[PET-OMAD-S (machine-learned potential)] cubic Br3CsPb: longitudinal speed of sound in a polycrystal = 2.510 km/s, transverse speed of sound in a polycrystal = 1.247 km/s, elastic Debye temperature = 121.3 K
[PBE] galena (PbS), external pressure of 4 GPa: longitudinal speed of sound in a polycrystal = 3.824 km/s, transverse speed of sound in a polycrystal = 2.078 km/s, elastic Debye temperature = 235.1 K; vs observed: PbS (Fm-3m) at ambient pressure: transverse speed of sound 2.049 km/s (295 K, Voigt-Reuss-Hill average of measured elastic constants); PbS (NaCl type, Fm-3m) at ambient pressure: longitudinal speed of sound 3460 m/s; PbS (cubic, Fm-3m) at ambient pressure: Debye temperature 227 K (single crystal)
[GFN1-xTB (tight binding)] fcc Ag: longitudinal speed of sound in a polycrystal = 3.876 km/s, transverse speed of sound in a polycrystal = 1.525 km/s, elastic Debye temperature = 193.2 K; vs observed: longitudinal speed of sound 3.6 km/s (approximate), transverse speed of sound 1.61 km/s (isotropic), Debye temperature 225 K (bulk)
[PET-OMat-S (machine-learned potential)] AsBInP (Ima2): longitudinal speed of sound in a polycrystal = 5.302 km/s, transverse speed of sound in a polycrystal = 2.929 km/s, elastic Debye temperature = 361.6 K
[PBE] Al2AsInP2 (Cm): longitudinal speed of sound in a polycrystal = 5.805 km/s, transverse speed of sound in a polycrystal = 3.287 km/s, elastic Debye temperature = 380.4 K
[PET-MAD-S 1.6 (machine-learned potential)] fcc Ca: longitudinal speed of sound in a polycrystal = 4.561 km/s, transverse speed of sound in a polycrystal = 2.647 km/s, elastic Debye temperature = 249.3 K; vs observed: longitudinal speed of sound 4.39 km/s, transverse speed of sound 2210 m/s (fcc (A1), 348 K), Debye temperature 230 K (fcc, low-temperature value)
[MACE-MPA-0 (machine-learned potential)] Ni2Co21B6 (nickel cobalt boride) (Fm-3m): longitudinal speed of sound in a polycrystal = 6.561 km/s, transverse speed of sound in a polycrystal = 3.416 km/s, elastic Debye temperature = 532.0 K
[PET-OMAD-S (machine-learned potential)] PtGe (platinum germanide) (F-43m): longitudinal speed of sound in a polycrystal = 3.316 km/s, transverse speed of sound in a polycrystal = 0.379 km/s, elastic Debye temperature = 46.63 K; vs observed: PtGe (orthorhombic MnP-type, Pnma): Debye temperature 274 K (ceramic, calorimetric, low-temperature specific heat fit below 6 K)
[PET-OMat-S (machine-learned potential)] YN (yttrium nitride) (Fm-3m), in the ScN lattice: longitudinal speed of sound in a polycrystal = 9.226 km/s, transverse speed of sound in a polycrystal = 5.046 km/s, elastic Debye temperature = 741.5 K
[PET-OMat-S (machine-learned potential)] intermetallic TaIr3 (Pm-3m), in the FeIr3 lattice: longitudinal speed of sound in a polycrystal = 6.008 km/s, transverse speed of sound in a polycrystal = 3.417 km/s, elastic Debye temperature = 470.2 K
[MACE-MPA-0+D3(BJ) (machine-learned potential)] TiSiO4 (F-43m): longitudinal speed of sound in a polycrystal = 8.686 km/s, transverse speed of sound in a polycrystal = 3.729 km/s, elastic Debye temperature = 456.8 K
[AM05] rock-salt InN: longitudinal speed of sound in a polycrystal = 6.029 km/s, transverse speed of sound in a polycrystal = 3.497 km/s, elastic Debye temperature = 493.8 K; vs observed: InN (P63mc): Debye temperature 660 K (298 K)
[PET-MAD-S 1.6 (machine-learned potential)] cubic perovskite HfO3Sr: longitudinal speed of sound in a polycrystal = 6.421 km/s, transverse speed of sound in a polycrystal = 3.767 km/s, elastic Debye temperature = 516.6 K; vs observed: HfO3Sr (orthorhombic perovskite, Pnma): longitudinal speed of sound 6118 m/s (ceramic, 298 K, 91% dense, ultrasonic pulse-echo), transverse speed of sound 3531 m/s (ceramic, 298 K, 91% dense, ultrasonic pulse-echo), Debye temperature 490 K (ceramic, from elastic constants, 91% dense, ultrasonic pulse-echo)
[GFN1-xTB (tight binding)] SnSi11 (Cm): longitudinal speed of sound in a polycrystal = 7.304 km/s, transverse speed of sound in a polycrystal = 4.043 km/s, elastic Debye temperature = 474.1 K
[SevenNet-0 (machine-learned potential)] Na2RbBiI6 (sodium rubidium bismuth iodide) (Fm-3m): longitudinal speed of sound in a polycrystal = 2.961 km/s, transverse speed of sound in a polycrystal = 1.423 km/s, elastic Debye temperature = 126.8 K
[r2SCAN] CaB6 (Pm-3m): longitudinal speed of sound in a polycrystal = 10.62 km/s, transverse speed of sound in a polycrystal = 6.128 km/s, elastic Debye temperature = 935.9 K; vs observed: Debye temperature 700 K (diffraction, x-ray)